DFT results

At the GGA-PBEsol level, delafossite ScCuO2 (R-3m) (+1.5% biaxial strain in the (11-20) plane) shows an average volume per atom of 12.8 Å³/atom. Measurements on unstrained ScCuO2 (R-3m) find a volume of 12.75 Å³/atom (diffraction). At the EAM (force field) level, NiCo6Ag (P4/mmm) (at 3 GPa) shows an average volume per atom of 11.8 Å³/atom. According to Stillinger-Weber (force field), Hg8Se3Te5 (P3m1, #156) has an average volume per atom of 31.5 Å³/atom. At the EAM (force field) level, TiTa2Mo (F-43m, #216) shows an average volume per atom of 17.1 Å³/atom. At the MACE-MPA-0 (machine-learned potential) level, RuCuZn2 (P4/mmm, #123) shows an average volume per atom of 13.4 Å³/atom. At the r²SCAN level, HP2-SiS2 (P21/c) shows an average volume per atom of 22.7 Å³/atom. Experimentally, SiS2 (I-42d) has a volume of 21.34 Å³/atom (diffraction). At the TM level, CdAlH5 (Immm, #71) shows an average volume per atom of 10.3 Å³/atom. At the rMS-RPBEl level, NbCo2Ag (Pm-3m, #221) shows an average volume per atom of 13.8 Å³/atom. At the SOGGA level, IrPb (Cmcm, #63) shows an average volume per atom of 20.5 Å³/atom. When IrPb (P63/mmc) is measured, the volume is 19.21 Å³/atom (diffraction). At the vdW-DF3-opt2 level, PtZn7 (Fm-3m, #225) shows an average volume per atom of 14.0 Å³/atom. At the r2SCAN+D3(BJ) level, C10H10F6IN2P (C2/m, #12) (under biaxial strain of -0.5% in the (100) plane) shows an average volume per atom of 11.7 Å³/atom. In experiments on unstrained C10H10F6IN2P (C2/m), the volume is 12.51 Å³/atom (240 K, diffraction). According to PET-OMAD-S+D3(BJ) (machine-learned potential), Zn2GeO4 (R-3) (-3% uniaxial strain along [0001]) has an average volume per atom of 13.0 Å³/atom. In experiments on unstrained Zn2GeO4 (R-3), the volume is 13.41 Å³/atom (diffraction). According to HSE, CaNiO3 (Pm-3m, #221) (remark: doubtful) has an average volume per atom of 10.2 Å³/atom. According to GAM, Ba4Ag8SnBiAs6 (I-42m, #121) has an average volume per atom of 27.1 Å³/atom. According to GGA-PBEsol, PtIn2SnO6 (R3, #146) has an average volume per atom of 12.8 Å³/atom. According to r²SCAN, Au12Zn3Cu (Im-3m, #229) (under biaxial strain of +2.4% in the (001) plane) has an average volume per atom of 16.7 Å³/atom. According to AM05, rock-salt mercury oxide (Fm-3m, #225) (4 GPa) has an average volume per atom of 13.9 Å³/atom. Experimentally, HgO (Imm2) at ambient pressure has a volume of 16.13 Å³/atom (diffraction). According to MACE-MPA-0 (machine-learned potential), C15 RbBi2 has an average volume per atom of 38.1 Å³/atom. According to PET-MAD-S 1.6 (machine-learned potential), Bi2TlS4Cl (C2/m) (at 1.5 GPa) has an average volume per atom of 23.5 Å³/atom. At the PET-OMat-S (machine-learned potential) level, Y2ScAlN4 (Pmm2, #25) shows an average volume per atom of 12.5 Å³/atom. According to GFN1-xTB (tight binding), zinc-blende SiGe (F-43m, #216) (uniaxial strain ∥ [001]: -1%) has an average volume per atom of 23.1 Å³/atom. According to HSE06+D3, C9H8BrNO2 (P-1, #2) (6 GPa) has an average volume per atom of 8.3 Å³/atom. In experiments on C9H8BrNO2 (P-1) at ambient pressure, the volume is 11.08 Å³/atom (296 K, diffraction). According to GGA-PBEsol, Pb5SSe4 (C2/m, #12) (under biaxial strain of -1% in the (001) plane) has an average volume per atom of 27.5 Å³/atom. At the HSE level, HfCo4Ge3 (I4/mmm, #139) (remark: doubtful: it relaxed to a cell whose proportions differ from the given one's by over 8%) shows an average volume per atom of 13.0 Å³/atom.